compound & symmetry & system & expt. & theory & mean atomic volume [A^3/atom] \\
\hline
Ga$_3$AlB$_2$P$_6$ & Cm & - & - & PBE & 17.5 \\
BaSr$_2$PAs & P4mm & - & - & PET-OMat-S+D3(BJ) (machine-learned potential) & 40.1 \\
Tb$_2$FeGe$_3$ & Pnma & - & - & PBE & 19.6 \\
LiPt7 & Fm-3m & +0.8% uniaxial strain along [110] & unstrained LiPt7 (Fm-3m): volume = 14.41 Å³/atom (diffraction) & PBE & 15.2 \\
ZrGeO$_4$ & P4/nbm & - & ZrGeO4 (I41/a): volume = 10.41 Å³/atom (diffraction) & rigid-ion Morse (force field) & 10.4 \\
Ag$_2$CaH$_2$Cl$_2$ & P4/mmm & - & - & r2SCAN+rVV10 & 20.6 \\
Mg3Zn5O8 & P3m1 & - & - & SevenNet-0 (machine-learned potential) & 12.3 \\
cubic perovskite PbZrO$_3$ & - & - & PbZrO3 (Pbam): volume = 14.25 Å³/atom (300 K, diffraction) & r²SCAN & 14.4 \\
Ga$_2$AsBi & P-4m2 & - & - & LDA & 21.8 \\
Hf$_2$TiSe$_6$ & P-3m1 & - & - & vdW-DF-cx & 23.7 \\
Pb$_3$Se$_2$Te & P-3m1 & +1.5% biaxial strain parallel to (0001) & - & PBEsol & 30.3 \\
KGe$_3$P$_3$ & Pmc2$_1$ & -1.2% biaxial strain parallel to (001) & - & PET-MAD-S 1.6+D3(BJ) (machine-learned potential) & 24.4 \\
SnGe$_4$S$_4$Se & R3m & - & - & PBE+rVV10L & 21.6 \\
Sr2HfTiO6 & P4/mmm & -1.5% biaxial strain in the (100) plane & - & CHGNet 0.3.0 (machine-learned potential) & 13.0 \\
monoclinic Ag$_2$CO$_3$ & - & - & volume = 12.57 Å³/atom (diffraction) & r²SCAN & 12.5 \\
SrHfNi4Si4 & C2/m, monoclinic & under biaxial strain of +1.5% in the (010) plane & - & MACE-MPA-0 (machine-learned potential) & 15.3 \\